{"formula": "TaBiRa₂O₆", "sg": "C2", "xc": "DFT-HSE06", "calculated lowest direct bandgap [eV]": 3.22, "ρ [g/cm³]": 9.43, "energy above the convex hull of competing phases [meV/atom]": 25}
{"formula": "RbCr2F7", "sg": "Pmc21", "xc": "r²SCAN+U", "ρ [g/cm³]": 3.88}
{"formula": "Cr₂MnRb₂Te₅", "sg": "P3m1", "xc": "r²SCAN+rVV10", "E_f [eV atom⁻¹]": -0.73}
{"formula": "Cu₂La₂BaO₆", "sg": "I4/mmm", "xc": "DFT-r2SCAN", "E_f [eV atom⁻¹]": -2.49}
{"formula": "Sc₄N₂S₃", "sg": "C2/m", "xc": "DFT-r2SCAN", "net magnetization [μ_B/atom]": 0.00}
{"formula": "monoclinic Cu₂SiS₃", "case": "compare: mixture", "xc": "DFT (LDA)", "DFT-LDA bandgap Eg [eV]": 1.29, "measured": "band gap = 2.56 eV (powder)"}
{"formula": "Tl₂TiB₂O₆", "sg": "R3̄m", "xc": "r²SCAN+rVV10", "net magnetization [μ_B/atom]": 0.00}
{"formula": "Na2IrO4", "sg": "Pbam", "xc": "r²SCAN+rVV10", "remark": "the magnetic order is undecided", "site magnetic moment (max.) [μB]": 0.36, "magnetisation μ0M [T]": 0.14, "modulus of the electron spin polarization P(EF) [%]": 100, "FM stabilisation energy against the most favourable competing order [meV per magnetic atom]": 3}
{"formula": "EuOs2Ge2", "sg": "I4/mmm", "xc": "DFT-r2SCAN", "mean atomic volume [A^3/atom]": 18.4}
{"formula": "NaSbO₃", "sg": "Fddd", "xc": "DFT-r2SCAN", "mean atomic volume [A^3/atom]": 13.1, "measured": "NaSbO3 (R-3): volume = 12.92 Å³/atom (diffraction)"}
{"formula": "LuSmO₃", "sg": "Cm", "xc": "DFT-PBE", "mean atomic volume [A^3/atom]": 14.3}
{"formula": "hexagonal DyO₃H₃", "sg": "P6₃/m", "xc": "DFT-HSE06", "remark": "4f levels left out", "calculated VBM–CBM gap [eV]": 5.59}
{"formula": "kieserite-type MgSeO₄·H₂O", "xc": "r²SCAN+rVV10", "E_f [eV atom⁻¹]": -1.47, "measured": "MgSeO4(H2O)1 (phase not stated): formation enthalpy = -1294.4 kJ/mol, or -1.4906 eV/atom (298 K)"}
{"formula": "Pd₃S₄Br₂", "sg": "C2/m", "xc": "DFT-HSE06", "calculated lowest direct bandgap [eV]": 1.66}
{"formula": "NbW8Mo", "sg": "R3m", "xc": "DFT-r2SCAN", "B0 [GPa]": 299}
{"formula": "Mn2FeNi", "sg": "P4/mmm", "xc": "DFT-r2SCAN", "ρ [g/cm³]": 7.73, "energy above the convex hull of competing phases [meV/atom]": 83, "atomisation energy per atom [eV atom⁻¹]": 4.01, "density of states at the Fermi level [per eV per atom]": 0.45}
{"formula": "ZnMg₂F₆", "sg": "P4₂/mnm", "xc": "DFT-PBE", "calculated lowest direct bandgap [eV]": 5.53}
{"formula": "TiPbGeO₅", "sg": "Fmmm", "xc": "DFT-HSE06", "calculated lowest direct bandgap [eV]": 4.17}
{"formula": "BeHF₃", "sg": "I2₁2₁2₁", "xc": "DFT-PBE", "ρ [g/cm³]": 1.52, "energy above the convex hull of competing phases [meV/atom]": 1, "atomisation energy per atom [eV atom⁻¹]": 4.46}
{"formula": "RuSi₄P₄", "sg": "P1", "xc": "DFT-HSE06", "calculated VBM–CBM gap [eV]": 2.24, "measured": "optical gap = 1.9 eV (at an unstated temperature, by diffuse reflectance)"}
{"formula": "IrMn₂", "sg": "I4₁/amd", "xc": "DFT-r2SCAN", "site magnetic moment (max.) [μB]": 3.63, "magnetisation μ0M [T]": 0.00, "modulus of the electron spin polarization P(EF) [%]": 0.0, "FM stabilisation energy against the most favourable competing order [meV per magnetic atom]": -421}
{"formula": "NiCrO₅P", "sg": "C2/c", "xc": "r²SCAN+U", "ρ [g/cm³]": 4.30, "energy above the convex hull of competing phases [meV/atom]": -7}
{"formula": "CeNiAl4", "sg": "Cmcm", "xc": "DFT-r2SCAN", "E_f [eV atom⁻¹]": -0.56}
{"formula": "MgRb₂Sb₄O₁₂", "sg": "C2/m", "xc": "r²SCAN+rVV10", "G-modulus [GPa]": 25.4, "Young's modulus [GPa]": 66.5}